Calculated properties

We ran PBE+D3(BJ) on a free-standing 2D crystal of hexagonal H₂CdO₂ (thickness of 3 layers) and found that its calculated band gap is 1.86 eV. In experiments on H2CdO2 (P-3m1), the band gap is 4.45 eV (nanostructure, 40 nm, optical absorption).

When Sn substituting for P in Li2GaPTe (P4/mmm) (1 in 5) is calculated with PW91 (remark: doubtful), the N(E) within ~0.4 eV of E_F is 0.260 states/eV per atom.

We ran PBE+rVV10L on a (110)-oriented surface of S4 Sn1 Ti1 (Imma, no. 74) (10.2 Å slab) and found that its calculated band gap is 0.86 eV.

We ran PET-OMat-S (machine-learned potential) on Mo1 N2 Ti3 (Imm2, no. 44) and found that its Hill shear modulus is 76.66 GPa and its polycrystalline Young's modulus (Hill) is 201.2 GPa.

We ran LDA on a free-standing 2D crystal of Cl1 Cr1 P1 (P3m1, no. 156) (thickness of 4 layers) and found that its maximum spin magnetic moment on a single atom is 2.166 μ_B.

We ran PBEsol on a (001)-oriented surface of In1 N3 Sc2 (Immm, no. 71) (9.6 Å slab) and found that its γ_surf is 2.70 J/m².

We ran PBEsol on a (110)-oriented surface of InP (indium(III) phosphide) (10.4 Å slab) and found that its IP is 5.18 eV. When the (110) surface of InP (F-43m) is measured, the ionisation energy is 5.69 eV (zincblende, (110) face, 300 K, photoemission).

We ran optB88-vdW on a (110)-oriented surface of Al1 Co1 Rh1 Ti1 (P4mm, no. 99) (8.5 Å slab) (remark: doubtful) and found that its N(E) within ~0.2 eV of E_F is 0.371 states/eV per atom.

We ran HSE06@PBE on Te_Mg (q = 0) (site 1 of 2) in Cd1 Mg2 Te4 Zn1 (Pm, no. 6) (32-atom host supercell) and found that its calculated largest gap near E_F is 1.334 eV and its calculated HOMO-LUMO gap is 1.334 eV.

We ran rigid-ion Morse (force field) on a (100)-oriented surface of ZrTiO₄ (zirconium titanate) (I4̄m2, no. 119) (5.9 Å slab) and found that its γ_surf is 1.74 J/m².

When a free-standing 2D crystal of H2 O6 P2 Zr1 (P3̄m1, no. 164) (thickness 1 layer) is calculated with LDA, the cleavage energy is 0.23 J/m².

When a (101̄0)-oriented surface of Mo2 Nb1 (P3̄m1, no. 164) (13.1 Å slab) is calculated with PBE (remark: doubtful: the cells may differ in a second way, such as a distortion that only some of them made, so their differences needn't come from the stated change), the N(E) within ~0.2 eV of E_F is 0.901 states/eV per atom.

We ran SCAN on Va_In (q = 0) in Al1 Ga1 In2 O6 (P6̄m2, no. 187) (30-atom supercell, elemental reference states) (remark: doubtful: it includes the strain energy of another functional's geometry) and found that its E_form is 9.65 eV.

We ran HSE06@PBE on a (112̄0)-oriented surface of S1 Se1 Zn2 (P3m1, no. 156) (3.9 Å slab) and found that its calculated band gap is 4.02 eV.

When GaAlS3 (Cc) is calculated with PBEsol, the formation energy per atom is -0.87 eV/atom.

When the (001) surface of Pd2Ni3 (C2/m) (10.9 Å film) is calculated with PBE, the calculated band gap is 0.00 eV.

We ran r2SCAN on bcc tantalum metal and found that its K_0 is 203 GPa. Experiment gives Ta (Im-3m) a bulk modulus of 196.3 GPa.

When K1 Mg1 Sb1 (P6₃mc, no. 186) is calculated with PBE0@PBE, the calculated minimum direct band gap is 1.873 eV.

We ran PBE on a (112̄0)-oriented surface of Al1 In1 N1 Sb1 (R3m, no. 160) (3.8 Å slab) and found that its IP is 5.05 eV.

When a neutral La vacancy (site 1 of 2) in La3Al2GaO9 (P-3m1) (45-atom cell) is calculated with WC, the calculated largest gap near E_F is 3.898 eV and the calculated HOMO-LUMO gap is 0.000 eV.

When MgGeN2 (P3m1) is calculated with PBE+D3 (remark: doubtful: the gap is so narrow that the bands may be crossed or inverted), the calculated minimum direct band gap is 0.044 eV. When MgGeN2 (Pna21) is measured, the band gap is 4.28 eV (film, optical transmittance).

We ran PBE on Ga6 K1 Na3 (I4mm, no. 107) and found that its N(E) within ~0.4 eV of E_F is 0.139 states/eV per atom.

When a (112̄0)-oriented surface of I1 K1 Mg1 Ni1 O6 (P312, no. 149) (10.4 Å slab) is calculated with PBEsol (remark: doubtful: two programs disagree under PBEsol), the net magnetization is 0.00 μB per atom.

We ran HSE06@PBE on a (010)-oriented surface of Al1 B1 N2 (Cm, no. 8) (8.1 Å slab) and found that its calculated minimum direct band gap is 3.311 eV.